Simulation summary

crystal  symmetry  case  method  remark  result  expt.
La2PtGa  P21/m  (010) surface, 8.6 Å film  PBEsol  -  work function 3.15 eV  -
Al5NP3As  Imm2  (010) surface, 7.5 Å film  HSE12  -  computed band gap 2.02 eV  -
Mg3WPt12  P4/mmm  Ca substituting for Mg (site 1 of 2), 1 in 6  r²SCAN+rVV10  -  substitutional energy 0.04 eV  -
(101)-oriented scheelite-type CaMoO₄ surface  -  14.2 Å slab  HSE06  -  computed band gap 5.22 eV  bulk CaMoO4 (tetragonal scheelite, I41/a): band gap = 4.5 eV (single crystal, optical absorption)
B11 TiAu  P4/nmm  Zr substituting for Au, 25% Zr  HSEsol  -  density of states within about 0.4 eV of the Fermi energy 0.765 states/eV per atom  -
(100)-oriented Rb₂AgAuH₆ surface  I4/mmm  11.7 Å slab  HISS  doubtful: it includes the strain energy of another functional's geometry  surface energy σ 0.15 J m-2  -
(11-20)-oriented Ru₂CoNi₃ surface  P3m1  3.9 Å slab  PBEsol  -  surface energy σ 2.90 J m-2  -
ScZrS  P4/nmm  -  mBEEF  -  density of states within about 0.4 eV of the Fermi energy 0.762 states/eV per atom  -
Pt₉Zn₂In  P4/mmm  neutral missing platinum atom (site 1 of 4), 24-atom supercell, elemental reference states  HSE06  doubtful: it includes the strain energy of another functional's geometry  ΔEf 1.43 eV  -
Fe4Pt3Pd  P4/mmm  neutral Pd vacancy, 32-atom cell  PBEsol+DMFT  -  largest screened d-shell local moment in the paramagnetic phase 2.654 Bohr magnetons; maximum short-time (τ = 0) d-shell moment 2.863 Bohr magnetons  -
Zr2PtGe2  P4/mbm  (100) surface, 6.5 Å film  r2SCAN  -  computed minimum direct band gap 0.334 eV  -
Zr₄SnSe₁₀  C2/m  free-standing 2D crystal, 2-layer  HSE12s  -  computed band gap 0.97 eV  -
MgLa₂N₂  I4/mmm  cadmium incorporated on the magnesium sublattice, on 1 of 5 sublattice sites  r2SCAN  -  density of states within about 0.4 eV of the Fermi energy 0.315 states/eV per atom  -
HfMoO₄  I4₁/amd  -  PET-OMat-S (machine-learned potential)  -  compression modulus 258 GPa  -
Ru₂RhCo₃  P3m1  -  MACE-MPA-0 (machine-learned potential)  -  min. optical phonon freq. at Γ (imag. as negative) 78.09 cm-1  -
VGe₂  I4/mmm  -  WC  -  computed band gap 0.00 eV  -
CaFe2SiP  I4mm  (100) surface, 7.7 Å film  PBEsol  -  surface energy σ 2.10 J m-2  -
ZnHg₇Se₄Te₄  P3m1  -  r2SCAN  -  mixing enthalpy with respect to P3m1 Zn₂SeTe and P3m1 Hg₂SeTe 8.783 meV per atom  -
SrMg₂Zn₂In₂  R-3m  -  r²SCAN+D3(BJ)+SOC  -  density of states within about 0.2 eV of the Fermi energy 0.268 states/eV per atom  -
Ba₂Zn₃In₂  C2/m  -  r2SCAN  -  unit-cell edge length a 12.97 Å; b 4.603 Å; unit cell dimension c 7.214 Å  -
Ti₅Sn₃  P6₃/mcm  scandium incorporated on the titanium sublattice (15-fold site), on 1 of 20 sublattice sites  HSE06  -  density of states within about 0.4 eV of the Fermi energy 0.499 states/eV per atom  -
(10-10)-oriented Ga₃N₂P surface  P31m  5.1 Å slab  PBEsol  -  EA 4.57 eV  -
(001)-oriented NbW₃Mo₂ surface  Imma  9.0 Å slab  PBEsol  -  work function 4.71 eV  -
ZrBrCl  P2₁/m  free-standing 2D crystal, layer number N = 1  rVV10  -  ionization energy 4.67 eV  -